formula & space group & case & method & remark & result & expt. \\
\hline
Au₂Pd₈Te & C2/m & (100) facet, t_film = 20.6 Å & r²SCAN+SOC & - & average DOS within approximately ±0.2 eV of the Fermi level 0.705 states/eV per atom & - \\
Ag₃SeF₂ & Immm & - & TM & - & average DOS within approximately ±0.2 eV of the Fermi level 0.269 states/eV per atom & - \\
Ru₄VSc₃ & P4/mmm & (110) facet, t_film = 4.4 Å & DFT (PBEsol) & - & work function 3.20 eV & - \\
WC-type HfS & - & (112̄0) facet, t_film = 6.7 Å & r2SCAN meta-GGA & - & average DOS within approximately ±0.2 eV of the Fermi level 0.559 states/eV per atom & - \\
Al₇MgBa₂ & P4̄m2 & neutral barium vacancy defect (Vac_Ba), 30-atom host supercell, chemical potentials taken from the elemental phases & r2SCAN meta-GGA & - & defect formation energy 3.43 eV & - \\
Rb$_2$PdO$_2$ & #36 & potassium incorporated on the rubidium sublattice (4-fold site), 1-in-12 replacement & DFT-LDA & doubtful: it includes the strain energy of another functional's geometry & ΔE_sub -0.15 eV & - \\
Ba₂GeO₂Te₂ & P2₁/m & (010) facet, t_film = 9.6 Å & HSE06 hybrid DFT & - & electron affinity χ 3.26 eV & - \\
Nb₃S₄ & P3̄m1 & antimony atom occupying a niobium lattice site (Sb_Nb) (site 1 of 2), substitution level 1/12 & GFN1-xTB (tight binding) & - & average DOS within approximately ±0.4 eV of the Fermi level 1.019 states/eV per atom & - \\
ScIBr & P2₁/m & sheet, 3-layer & r²SCAN+D3(BJ) & - & cleavage energy 0.23 J m⁻² & - \\
ZrTiTe3 & P21/m & (010) surface, 9.5 Å film & r2SCAN meta-GGA & - & surface energy 0.62 J m⁻² & - \\
α-PbO2-type MgF₂ & - & (010) facet, t_film = 11.1 Å & WC & doubtful: it includes the strain energy of another functional's geometry & surface energy 0.89 J m⁻² & - \\
L21 AlFeCo₂ & - & - & AM05 & - & average DOS within approximately ±0.4 eV of the Fermi level 0.503 states/eV per atom; spin polarization around the Fermi energy -15.02 %; largest on-site spin moment 2.687 Bohr magnetons & CoFe0.5Al0.5 (Pm-3m): ordered moment = 2.68 μB (film, 10 nm, for Fe, 300 K, XMCD sum rules) \\
MnMgTeSe & Pmm2 & - & DFT (PBEsol) & - & magnetization M 1.25 Bohr magnetons per atom & - \\
Sn₂TiZrS₈ & P2/m & bromine atom occupying a sulfur lattice site (Br_S) (next to 2 Sn and 1 Ti), substitution level 1/16 & r²SCAN+D3(BJ) & - & a-axis lattice constant 6.371 Å; cell length b 3.612 Å; lattice parameter c 11.83 Å; average distance from the dopant site to its 3 nearest neighbors 2.791 Å; per-atom volume change ΔV/V_0 2.245 % & - \\
RbTlIn2Cl4 & P2/m & - & r2SCAN meta-GGA & doubtful & average electron effective mass 0.42 mₑ & - \\
Sc₄AsPSb₂ & P4/mmm & - & HSE06 hybrid DFT & - & average volume per atom 22.5 A^3/atom & - \\
Pt₂CoW & Cmcm & - & r2SCAN meta-GGA & - & ρ_calc 18.37 g cm⁻³; ⟨d_NN⟩ 2.676 Å; a-axis lattice constant 5.392 Å; cell length b 9.660 Å; lattice parameter c 4.394 Å; average nearest-neighbor distance around Co (CN = 12) 2.715 Å & - \\
PdCo & P6̄m2 & - & EAM (force field) & - & average volume per atom 13.2 A^3/atom & - \\
MoGaO₄F & P4/nmm & (100) facet, t_film = 10.2 Å & HSE06 hybrid DFT & - & computed band-gap energy 4.58 eV & - \\
GaIn₅P₄Sb₂ & Cm & - & DFT (PBEsol) & - & ΔH_f -0.13 eV per atom & - \\
Ru₂WTa₃ & - & (101) film, ~9 Å thick ({310} of the parent cubic lattice), outermost Ru replaced by Pt & HSE06 hybrid DFT & - & average DOS within approximately ±0.2 eV of the Fermi level 0.553 states/eV per atom & - \\
GaPtZr₄ & P4/mcc & (101) facet, t_film = 4.2 Å & PET-OMat-S (machine-learned potential) & - & surface energy 1.65 J m⁻² & - \\
Co₂Ta & Fd3̄m & scandium atom occupying a tantalum lattice site (Sc_Ta), substitution level 1/8 & DFT (PBEsol) & doubtful & net spin magnetisation per cell 5.719 Bohr magnetons & - \\
GdPt2In & P63/mmc & - & PBEsol+SOC & - & computed band-gap energy 0.00 eV & - \\